First-principles data

MgPt₂Al (P4/mmm, No. 123) by DFT (r2SCAN) -> net magnetization 0.00 μ_B/atom
Fe2O(NO3)4 (C2) by r2SCAN+U+rVV10 -> net magnetization 0.00 μ_B/atom
TiAl₃ (titanium trialuminide) (R3̄m, No. 166) by DFT (r2SCAN) -> bulk modulus B 103 GPa; vs lab value: TiAl3 (tI8, I4/mmm): bulk modulus = 105.6 GPa (polycrystal, average of single-crystal constants)
chalcopyrite CuBS₂ by hybrid DFT (HSE06) -> computed minimum direct band gap 2.74 eV, density 4.06 g/cm3, decomposition energy (negative if stable) -47 meV atom⁻¹; vs lab value: optical gap = 3.61 eV (at an unstated temperature, by diffuse reflectance, on a powder)
CeZr₅N₈ (Pmn2₁, No. 31) by DFT (r2SCAN) -> formation energy per atom -1.76 eV per atom
Cs₃SiB₁₁H₂ (Cmcm, No. 63) by r2SCAN+rVV10 -> net magnetization 0.00 μ_B/atom
Li₂Mg₂SiTeS₄ (Imm2, No. 44) by DFT (r2SCAN) -> density 2.55 g/cm3, decomposition energy (negative if stable) 57 meV atom⁻¹, cohesive energy 3.76 eV per atom
K₂Hg(112̄3) surface (P6₃/mmc, No. 194) by r2SCAN+rVV10 -> specific surface energy 0.08 J/m^2
Cs3InI4 (Im-3m), against: Si by G0W0@r2SCAN -> computed electronic energy gap Eg in the G0W0 approximation 4.31 eV
Ca10As2S7 (C2/m) by DFT (r2SCAN) -> net magnetization 0.00 μ_B/atom
CaCdGe₂N₄ (Pc, No. 7), against: water by G0W0@r2SCAN -> computed electronic energy gap Eg in the G0W0 approximation 2.85 eV
Ge2Se3S (I212121) by G0W0@r2SCAN -> computed electronic energy gap Eg in the G0W0 approximation 2.07 eV
TiNb₃N₆ (P2₁/m, No. 11) by DFT (r2SCAN) -> formation energy per atom -1.20 eV per atom
V₂B₅ (Fmmm, No. 69), spin polarization neglected by DFT (r2SCAN) -> density 4.80 g/cm3, cohesive energy 6.30 eV per atom, electronic DOS g(EF) 0.349 per eV per atom
Ge₉Sb₂ (Pmma, No. 51) by DFT (r2SCAN) -> computed bandgap energy 0.00 eV
Mo₂Be₃Si (P4₃32, No. 212) by DFT (r2SCAN) -> elastic shear modulus 151 GPa, Young's modulus of elasticity 368 GPa
BaLaScOsSiO₃ (Pbcm, No. 57) by DFT (r2SCAN) -> bulk modulus B 84 GPa
Cs₂La₄Y₂Ge₅Se₇ (P1, No. 1) by DFT (r2SCAN) -> formation energy per atom -1.49 eV per atom
PbAlVO₅ (P3₁, No. 144) by hybrid DFT (HSE06) -> computed bandgap energy 4.24 eV
BeSe (beryllium selenide) (P6₃/mmc, No. 194) by r2SCAN, harmonic -> minimum optical phonon frequency at q = 0 (r2SCAN, imaginary given as negative) -227 cm^-1, highest Γ-point phonon frequency without LO-TO splitting (r2SCAN) 514 cm^-1, lowest r2SCAN phonon frequency at zone-boundary points q = G/2 (negative if imaginary) -190 cm^-1, largest imaginary phonon frequency (r2SCAN, given as negative, 0 if none) -227 cm^-1, highest r2SCAN phonon frequency 514 cm^-1; vs lab value: BeSe (F-43m): highest zone-centre phonon = 501 cm⁻¹ (film, Raman scattering)
Ge₂Sb₂O₉(100) surface (C2/c, No. 15) by DFT (r2SCAN) -> specific surface energy 1.14 J/m^2
ZnS (Pa-3) by DFT (r2SCAN) -> elastic shear modulus 42 GPa, Young's modulus of elasticity 107 GPa; vs lab value: ZnS (cubic, F-43m): shear modulus = 33 GPa (polycrystal, 293 K); ZnS (phase not stated): Young's modulus = 74 GPa (CVD)
NaBa₅(BO₃)₃Te (I4cm, No. 108) by hybrid DFT (HSE06) -> V/N 18.7 Å³/atom
BaSc₈SnSb₄Te₅ (P2/m, No. 10) by DFT (r2SCAN) -> formation energy per atom -1.27 eV per atom
NbCu₂Hg₆ (Immm, No. 71) by DFT (r2SCAN) -> maximum local magnetic moment 0.47 μ_B, μ_0M_s 0.00 T, Fermi-level spin polarization magnitude 0.00 %, energy gain of the FM state over the most stable alternative spin configuration -9 meV per magnetic atom
Ru₄SeS₇ (R3, No. 146) by hybrid DFT (HSE06) -> computed bandgap energy 1.60 eV
ZnO (zinc monoxide) (Immm, No. 71) by DFT (r2SCAN) -> computed bandgap energy 1.00 eV; vs lab value: ZnO (hexagonal, P63mc): band gap = 3.35 eV
Li₂Ba₂Mg₂Al₂GeSiN₈ (C2, No. 5) by DFT (r2SCAN) -> bulk modulus B 117 GPa
Lu₃Al₅O₁₂ garnet by DFT (r2SCAN) -> separation between the self-trapped electron level and the bottom of the conduction band 1.20 eV, electron self-trapping energy 0.24 eV, energy level below the CBM of an electron self-trapped on Lu 1.20 eV
Hf₂AuB₃ (Cmcm, No. 63) by DFT (r2SCAN) -> net magnetization 0.00 μ_B/atom
Y₂NiS (Cmcm, No. 63), neutral V_S defect by DFT (r2SCAN) -> total magnetic moment difference (cell with one vacancy minus perfect cell) 0.00 μ_B
KLaS2 (R-3m), (10-14) surface by r2SCAN+rVV10 -> VBM depth below vacuum (semi-local functional) 5.17 eV, depth of the conduction band minimum below the vacuum level in semilocal DFT 2.23 eV